DFT results

| compound | space group | case | theory | remark | result | observed |
|---|---|---|---|---|---|---|
| Si3N4 | P63/m | at 20 GPa, started as P63/m | GFN1-xTB (tight binding) | - | relative enthalpy ΔH vs. the I4̄3d polymorph -2.22 meV per atom | - |
| Ti₄CN₃ | Pm3̄m | on the lattice of Zr4CN3 | PBE | - | DOS within ~0.2 eV of EF 0.522 states/eV per atom | - |
| rock salt NaF | Fm3̄m | - | r2SCAN | - | volume per atom 12 Å³/atom | volume 12.44 Å³/atom (303 K, diffraction) |
| Zn2Cr2SiO7 | P-421m | - | PBE+U | - | maximum spin magnetic moment on a single atom 2.950 Bohr magnetons | - |
| tantalum vanadium selenide (TaVSe₅) | I4mm | at 1 GPa | PBEsol | - | unit-cell edge length a 6.562 Å; c lattice constant 11.51 Å; crystal density 4.199 g/cm^3; average distance from each atom to its closest neighbor 2.316 Å; smallest first-neighbour distance of tantalum 2.345 Å; longest Ta–X distance (X = first-shell neighbor) 2.444 Å | - |
| AlPN₂ | Pmma | - | MACE-MPA-0 (machine-learned potential) | doubtful: it includes the strain energy of another functional's geometry | formation energy -0.2 eV/atom | - |
| Sc2YAlN4 | P4/mmm | - | PBEsol | - | formation energy -1.7 eV/atom | - |
| BiSbS₃ | Cm | - | PBE+D3(BJ) | - | calculated band gap 0.7 eV | - |
| Ga2NP | P3m1 | -2% biaxial strain in the (0001) plane | PBE | - | volume per atom 16 Å³/atom | - |
| rock salt YSe | - | +2.4% biaxial strain in the (001) plane, other dimensions held | MACE-MPA-0 (machine-learned potential) | without LO-TO splitting | maximum zone-center phonon frequency (no LO-TO splitting) 169 1/cm | - |
| hcp Li | - | - | PBEsol | doubtful | ⟨vF⟩ 7.842 10⁵ m/s | - |
| alpha-Ga2O3 | R-3c | - | PBE | - | relative total energy (C2/m phase taken as zero) 9.23 meV per atom | - |
| gallium aluminum nitride (GaAl₂N₃) | P3m1 | +2% uniaxial strain along [0001] | PBEsol | - | electron effective mass m* 0.24 m₀ | - |
| ordered PbHf₀.₅Ti₀.₅O₃ | Pmm2 | +2.4% biaxial strain in the (001) plane, other dimensions held | PBEsol | - | elastic strain energy 14.76 meV per atom; average in-plane stress (tensile positive) 7.271 GPa | - |
| GaAl2As3 | P3m1 | - | LDA | - | calculated smallest direct gap 0.924 eV | - |
| Tm-Li-In compound TmLi₂In | Fm3̄m | - | PBEsol | - | volume per atom 20 Å³/atom | - |